First-principles data

GeSb2SeTe3, two-dimensional structure, +2% uniaxial strain along the shortest lattice vector by PBE (remark: doubtful) => IP 5.79 eV
wurtzite zinc monoselenide, +1.5% equibiaxial strain in (0001) by Stillinger-Weber (force field) => strain-induced change in total energy 3.646 meV atom⁻¹, average in-plane stress (tensile positive) 1.750 GPa
AlC2Cr4Sn [P-6m2], -1.2% equibiaxial strain in (0001) by PBEsol => cell length a 2.886 Å, lattice parameter c 12.68 Å, D_calc 6.857 g cm⁻³, average nearest-neighbor distance 2.145 Å, d_min(C–first shell) 1.951 Å, distance from C to its farthest first-shell neighbor 1.959 Å
CeH3O3 [P6_3/m] by PBE => maximum local spin moment 0.971 μB
NbPb2S6Sn [P4/mmm] by MACE-MPA-0 (machine-learned potential) => cell volume per atom 24.2 Å3/atom
MoO3 [Pm-3m] by LDA => bulk modulus K 238 GPa
BiPb3Sb5Te12, two-dimensional structure by LDA => IP 5.44 eV
CsCl-type AlIr by WC (remark: doubtful) => DOS near EF (about ±0.2 eV) 0.269 states/eV per atom
ordered Ga0.25Sc0.75N [Pmmm] by PET-OMat-S (machine-learned potential) (remark: without LO-TO splitting) => top zone-centre optical mode 634 cm^-1
Lu3Si3V2 [Cmcm] by PBE => maximum local spin moment 0.220 μB
ordered ZnS0.5Se0.5 [P3m1] by PBE (remark: without LO-TO splitting) => top zone-centre optical mode 285 cm^-1
ordered Hf0.25Ti0.75 [P-6m2] by PET-OMAD-S (machine-learned potential) => enthalpy of formation 0.04 eV per atom
MgPb2TeO6 [Fm-3m] by HSE06 => computed lowest direct bandgap 4.003 eV
half-Heusler NiSiTi by PBEsol => cell volume per atom 14.0 Å3/atom; vs measured: NiSiTi (Pnma): volume 13.19 Å³/atom (diffraction)
ordered CsCl0.75Br0.25 [Pmmm] by HSE06@PBE => computed energy band gap 5.98 eV
NiAgIr2 [P4mm] by PBE => D_calc 15.87 g cm⁻³, average nearest-neighbor distance 2.643 Å, cell length a 2.746 Å, lattice parameter c 7.643 Å, avg. NN distance at the Ir site (12 neighbors) 2.722 Å
AsSb3Se3Te3 [R3m] by PET-OMat-S (machine-learned potential) (remark: doubtful: it includes the strain energy of another functional's geometry) => enthalpy of formation -0.14 eV per atom
MoN (molybdenum mononitride) [P6_3/mmc], -1.6% equibiaxial strain in (0001) by PBEsol => wavenumber of the lowest-lying optical phonon at the Brillouin zone centre (negative if imaginary) 119.5 cm^-1
ordered Si0.375Ge0.625 [Cm], +1% equibiaxial strain in (001) by LDA => strain-induced change in total energy 2.247 meV atom⁻¹, average in-plane stress (tensile positive) 1.697 GPa
AgAlMo12Pt2 [P2/m] by PBE => cell volume per atom 15.7 Å3/atom
AsNbO4 [P-4m2] by PBE => enthalpy of formation -1.68 eV per atom
CuPt-ordered In0.5Ga0.5As by PBEsol => bulk modulus K 61 GPa
NiGe (nickel monogermanide) [P2_13] by PBEsol => enthalpy of formation -0.24 eV per atom
CSi9 [R3m] by PET-OMAD-S (machine-learned potential) (remark: without LO-TO splitting) => top zone-centre optical mode 731 cm^-1
CeTe3 (cerium tritelluride), two-dimensional structure, in-plane strain: +2%, biaxial by LDA => E_vac − EF 4.99 eV
ScVBr6 [P-31m], on the lattice of ScVCl6 by HSE06 => computed energy band gap 0.00 eV
CoMgO2 [R-3m], at p = 6 GPa by HSE06 => maximum local spin moment 2.614 μB
Co2CuHf [P3m1] by PBEsol => net magnetization 0.82 μB/atom
Al2BaHfO6 [I-42m] by SCAN => computed lowest direct bandgap 3.793 eV
ClKO3 [R3m], at the lattice parameters of KO3Br by GW (G₀W₀@PBE) => computed lowest direct bandgap 8.738 eV; vs measured: unstrained ClKO3 (P21/m): band gap 8.0 eV (reflection and photoemission yield spectra)
MoN2Ti3 [Imm2], (100) plane strained biaxially by -3%, remaining dimensions unchanged by r2SCAN => average nearest-neighbor distance 2.012 Å, d_min(Ti–first shell) 1.967 Å, distance from Ti to its farthest first-shell neighbor 2.086 Å
Ag2Mn3O8V [R-3m] by PBEsol => computed energy band gap 0.00 eV